TaPd6Zn (P4/mmm) was studied in DFT (r2SCAN), where its formation energy equals -0.49 eV/atom.

Si3CO8 (C2) was studied in hybrid DFT (HSE06), where its calculated band gap equals 8.00 eV.

In2CuTiS4 (Amm2) was studied in DFT (r2SCAN), where its density of states within about 0.2 eV of the Fermi level equals 0.592 states/eV per atom.

Within AM05, LaAu2Zn2 (I4/mmm) is found to have a volume of 19.9 Å³/atom.

Within DFT (PBEsol), Mo3Co2Cu3 (R32) is found to have a volume of 12.8 Å³/atom.

BeCu2PbS4 (I-42m) was studied in DFT-LDA, where its density of states within about 0.2 eV of the Fermi level equals 0.362 states/eV per atom.

Within DFT (PBEsol), Ga2Sn4BiAs (Aem2) (+3.6% biaxial strain in the (001) plane) is found to have a volume of 32.0 Å³/atom.

La4Ni3PtO10 (P-1) (biaxially strained by -3% in the (001) plane) was studied in DFT (PBEsol), where its density of states within about 0.4 eV of the Fermi level equals 0.185 states/eV per atom, its spin polarisation near the Fermi level equals -21.06 %, its largest spin moment on one atom equals 1.268 μB, its energy relative to the unstrained cell equals 22.32 meV/atom and its mean in-plane stress, positive in tension equals -9.139 GPa.

Zn3MgS4 (Cmmm) was studied in DFT (r2SCAN), where its calculated smallest direct gap equals 0.212 eV. As measured, Zn0.75Mg0.25S (alloy, P63mc) has a band gap of 3.95 eV (film, 300 K, optical transmission).

Al2S3 (I4_1md) was studied in MACE-MPA-0 (machine-learned potential), where its bulk modulus equals 32 GPa.

Within DFT (PBEsol), Hg2Zn4SeTe5 (P3m1) is found to have a formation energy of -0.32 eV/atom.

Within HLE17, MgZn3S2Se2 (Pmm2) is found to have a calculated smallest direct gap of 2.782 eV.